DFT results

crystal  symmetry  case  method  remark  result  lab value
tetragonal LiTl2AuF6  I4/mmm  -  HSE06  -  ΔEf -1.76 eV/atom  -
Ba2CoSbO6  Fm-3m  no spin  r2SCAN+U  -  calculated density 7.20 g/cm3  -
cubic Zr6AlSi  Pm-3  -  r²SCAN  -  cell volume per atom 20.7 Å^3/atom  -
WReB7  P-3m1  -  r²SCAN  -  cell volume per atom 8.3 Å^3/atom  -
orthorhombic VBr4F  Fmm2  -  r2SCAN+D4  -  ΔEf -1.17 eV/atom  -
hexagonal KNbS2  P63/mmc  -  r²SCAN  -  calculated density 4.04 g/cm3; decomposition energy ΔEd (compound minus competing phases) -5 meV atom⁻¹; cohesion energy 4.69 eV/atom  -
Ga8O11  C2/m  -  r²SCAN  -  net magnetic moment μ 0.00 Bohr magnetons per atom  -
tetragonal Ti2IrAu  I4/mmm  spin-paired calculation  r²SCAN  -  ΔEf -0.61 eV/atom  -
shandite Ni3Pb2S2  -  -  r²SCAN  -  cell volume per atom 17.8 Å^3/atom  volume 17.51 Å³/atom (diffraction)
CsCuZn2Se3  Ama2  -  HSE06  -  ΔEf -0.84 eV/atom  -
Co2P3O10  P21/m  -  r2SCANh  -  ΔEf -2.10 eV/atom  -
NaSmO2  I41/amd  -  HSE06  4f levels left out  calculated electronic band gap 5.15 eV  -
orthorhombic YSc2UO6  Pmc21  -  r²SCAN  -  maximum atomic magnetic moment μ_max 2.24 μ_B; magnetization 0.00 T; energetic preference for ferromagnetism over the lowest-lying alternative ordering -10 meV per magnetic atom  -
orthorhombic KOH  Cmc21  -  r2SCAN+rVV10  -  calculated density 2.35 g/cm3; decomposition energy ΔEd (compound minus competing phases) -185 meV atom⁻¹; cohesion energy 3.52 eV/atom  KOH (P21/m): density 2.1 g/cm³ (specific gravity), cohesive energy 980.82 kJ/mol (enthalpy of atomisation at 298 K)
trigonal Li2RuTe2  P-3m1  -  r2SCAN+rVV10  -  ΔEf -0.49 eV/atom  -
monoclinic LiAgO2  C2/m  -  r²SCAN  -  calculated density 5.64 g/cm3; decomposition energy ΔEd (compound minus competing phases) 36 meV atom⁻¹; cohesion energy 3.39 eV/atom  -